{"compound": "SrCaTi₂O₆", "space_group": "I-42m, tetragonal", "method": "DFT (PBEsol)", "remark": "doubtful", "harmonic mean of the directional hole effective masses [m_e]": 1.880}
{"compound": "HfSSe", "system": "sheet, +1.6% uniaxial strain along a shortest lattice vector", "method": "r2SCAN meta-GGA", "harmonic mean of the directional hole effective masses [m_e]": 0.217}
{"compound": "MoSeTe", "system": "sheet, +1.2% biaxial strain in its plane", "method": "DFT (PBEsol)", "harmonic mean of the directional hole effective masses [m_e]": 0.654, "E(ε) − E(0) [meV/atom]": 3.212, "average in-plane stress (tensile positive) [N/m]": 1.419}
{"compound": "SrPbSn₂O₆", "space_group": "P4/mmm, tetragonal", "method": "DFT (PBEsol)", "remark": "doubtful", "harmonic mean of the directional hole effective masses [m_e]": 1.305}
{"compound": "2H-tungsten diselenide", "system": "-3% biaxial strain in the (0001) plane, other dimensions held", "experiment": "WSe2 (2H (Bernal-stacked) bilayer, P63/mmc): hole mass 0.38 m_e (few layers, 2 layers, scanning SET compressibility)", "method": "PBE+D3(BJ)", "remark": "doubtful", "harmonic mean of the directional hole effective masses [m_e]": 0.537}
{"compound": "KMgSb", "space_group": "P4/nmm, tetragonal", "system": "-4.5% biaxial strain in the (001) plane", "method": "DFT-LDA", "remark": "doubtful", "harmonic mean of the directional hole effective masses [m_e]": 0.449, "E(ε) − E(0) [meV/atom]": 24.73}
{"compound": "layered lithium niobite", "method": "DFT-LDA", "harmonic mean of the directional hole effective masses [m_e]": 0.610}
{"compound": "BiSbSTe₂", "space_group": "R3m, rhombohedral", "system": "+2% biaxial strain in the (0001) plane", "method": "r²SCAN+D4", "harmonic mean of the directional hole effective masses [m_e]": 0.678, "E(ε) − E(0) [meV/atom]": 5.893, "direction-averaged in-plane stress σ_ip (positive for tension) [GPa]": 1.517}
{"compound": "Sr₂HfSnO₆", "space_group": "P4/m, tetragonal", "system": "+1.6% uniaxial strain along [100]", "method": "DFT (PBEsol)", "harmonic mean of the directional hole effective masses [m_e]": 1.145}
{"compound": "wurtzite MgO", "space_group": "P63mc", "method": "GLLB-SC", "harmonic mean of the directional hole effective masses [m_e]": 1.003}
{"compound": "MoWS4", "space_group": "P-6m2", "method": "GLLB-SC", "harmonic mean of the directional hole effective masses [m_e]": 0.769}
{"compound": "monoclinic InGaO₃", "space_group": "C2/m, monoclinic", "method": "DFT (PBEsol)", "remark": "doubtful", "harmonic mean of the directional hole effective masses [m_e]": 1.880}